Simulation summary

When cubic PtZrGe in No. 216 (-2% (111) biaxial strain) is calculated with DFT-PBEsol, the Voigt–Reuss–Hill shear modulus is 67.07 GPa, the E_VRH is 178.7 GPa, the energy difference ΔE with respect to the unstrained lattice is 14.74 meV atom⁻¹, the avg. in-plane stress (+ = tension) is -5.998 GPa and the isotropic Poisson ratio (VRH) is 0.332. When tetragonal IrRu in No. 123 is calculated with DFT-PBEsol, the E_f is -0.03 eV per atom. When O3-RhNaO2 is calculated with DFT-PBEsol (remark: doubtful), the harmonic mean of the directional hole effective masses is 4.712 m_0. When cubic K8Se3S in No. 221 is calculated with DFT-PBEsol, the birefringence Δn (ne − no) is 0.000. In experiments on AlN (P63mc), the Poisson's ratio is 0.25 (ceramic, hot-pressed), the longitudinal speed of sound is 10.79 km/s (ceramic, average over several tests, plate impact tests), the transverse speed of sound is 6.4 km/s (from the single-crystal elastic constants) and the Debye temperature is 1150 K (298 K). When cubic aluminum nitride (AlN) in No. 225 is calculated with DFT-PBEsol, the isotropic Poisson ratio (VRH) is 0.164, the longitudinal sound velocity vl (polycrystalline) is 11.74 km/s, the polycrystalline transverse sound velocity is 7.439 km/s and the θD from the mean sound velocity is 1203 K. In experiments on ZnS (P63mc) at ambient pressure, the bulk modulus is 80 GPa (energy-dispersive x-ray diffraction in a diamond anvil cell). We ran DFT-PBEsol on wurtzite zinc sulfide in No. 186 (pressure: 8 GPa) and found that its bulk modulus K is 113 GPa. When Au2AgSn in P-6m2 is calculated with DFT (LDA), the E_f is -0.01 eV per atom. When layered alpha-lithium aluminate (under uniaxial strain of -4.5% in the [0001] direction, other dimensions fixed) is calculated with r2SCAN+D4, the calculated band gap Eg is 7.62 eV. We ran MACE-MPA-0 (machine-learned potential) on HfSiC2 in R3m and found that its E_f is 0.08 eV per atom. When tetragonal NbTi3N4 in No. 123 is calculated with DFT-r2SCAN, the mean atomic volume is 9.8 Å3/atom. We ran DFT-PBEsol on rhombohedral rubidium indium diselenide (RbInSe2) in No. 166 (remark: without LO-TO splitting) and found that its top zone-centre optical mode is 185 1/cm. We ran PET-OMAD-S (machine-learned potential) on aluminum (Al) (uniaxial [001] strain of +2%) and found that its energy difference ΔE with respect to the unstrained lattice is 1.601 meV atom⁻¹ and its uniaxial stress (tension positive) is 1.572 GPa. When cubic AlCuRh in No. 216 is calculated with DFT-PBEsol, the mean atomic volume is 14.8 Å3/atom. We ran DFT (LDA) on rhombohedral YLiTe2 in No. 166 and found that its θD from the mean sound velocity is 230.2 K. When ScAs (Fm-3m) at ambient pressure is measured, the volume is 20.39 Å³/atom (diffraction). We ran PW91 on NaCl-type scandium arsenide (pressure: 4 GPa) and found that its mean atomic volume is 19.8 Å3/atom. We ran RPBE on TiTaB2 in P4/mmm and found that its DOS within ~0.2 eV of EF is 0.333 states/eV per atom and its average band velocity magnitude at EF is 7.125 10⁵ m/s. When tetragonal Ir3Ni in No. 123 is calculated with WC, the DOS within ~0.2 eV of EF is 1.108 states/eV per atom and the average band velocity magnitude at EF is 4.106 10⁵ m/s. When tetragonal CuRhCoMo in No. 119 is calculated with revPBE, the calculated band gap Eg is 0.00 eV. When tetragonal Co2LaB2 in No. 139 (uniaxial [001] strain of +1%) is calculated with DFT-r2SCAN, the mean atomic volume is 13.3 Å3/atom. We ran DFT-PBEsol on copper (Cu) (+2.25% (001) biaxial strain) and found that its ρ0λ within the basal plane is 6.534 10⁻¹⁶ Ω m², its out-of-plane (c-axis) ρλ product is 6.669 10⁻¹⁶ Ω m², its energy difference ΔE with respect to the unstrained lattice is 3.307 meV atom⁻¹ and its avg. in-plane stress (+ = tension) is 2.124 GPa. We ran DFT-PBEsol on cubic calcium magnesium tungstate (Ca2MgWO6) in No. 225 (remark: doubtful) and found that its electron band mass is 1.00 m_0. We ran HSE06@PBE on tetragonal silicon disulfide in No. 122 (-3% (001) biaxial strain) and found that its calculated direct gap Eg,dir is 3.918 eV. When SnWO4 (Pnna) is measured, the volume is 13.65 Å³/atom (diffraction). We ran DFT-PBE on SnWO4 in I41md and found that its mean atomic volume is 13.8 Å3/atom. When rhombohedral Nb2TiB6 in No. 166 is calculated with DFT-PBEsol, the calculated band gap Eg is 0.00 eV. When rock-salt MgS in Fm-3m (at 10 GPa) is calculated with HSE06@PBE, the calculated direct gap Eg,dir is 5.910 eV. As measured, Na2KSb (Fm-3m) at ambient pressure has a band gap of 1.0 eV. We ran PBE0@PBE on cubic Na2KSb in No. 225 (pressure: 1.5 GPa) and found that its calculated direct gap Eg,dir is 2.358 eV. In the lab, unstrained SiC (3C, F-43m) shows an electron mass of 0.32 m_e (conductivity). We ran revPBE+D3 on 3C-silicon carbide (+2% (110) biaxial strain) and found that its electron band mass is 0.30 m_0. As measured, Nb3Sn (Pm-3n) has a volume of 18.42 Å³/atom (diffraction). We ran PET-OMat-S (machine-learned potential) on A15 niobium-tin and found that its mean atomic volume is 18.9 Å3/atom. When CaCN2 (R-3m) is measured, a = 3.701, c = 14.714 Å (diffraction) and the density is 2.3 g/cm³ (given as specific gravity). We ran DFT-PBEsol on CaCN2 in R-3m and found that its lattice constant a is 3.657 angstrom, its c lattice constant is 14.77 angstrom, its mass per unit volume is 2.333 g cm⁻³, its average nearest-neighbor distance ⟨dNN⟩ is 1.536 angstrom, its shortest C nearest-neighbour distance is 1.235 angstrom and its d_max from C to its first coordination shell is 1.235 angstrom. Experimentally, unstrained GaN (wurtzite, P63mc) has a band gap of 3.5 eV (300 K). When wurtzite GaN in P63mc (-3% biaxial strain in the (0001) plane) is calculated with HSE06@PBE, the calculated band gap Eg is 3.32 eV. We ran PET-OMat-S (machine-learned potential) on InAl2PAs2 in I-4m2 (+1.5% biaxial strain in the (001) plane, other dimensions held) and found that its energy difference ΔE with respect to the unstrained lattice is 4.794 meV atom⁻¹ and its avg. in-plane stress (+ = tension) is 2.035 GPa. When InAl2N2Sb in I-4m2 is calculated with PET-OMAD-S (machine-learned potential), the mean atomic volume is 16.9 Å3/atom.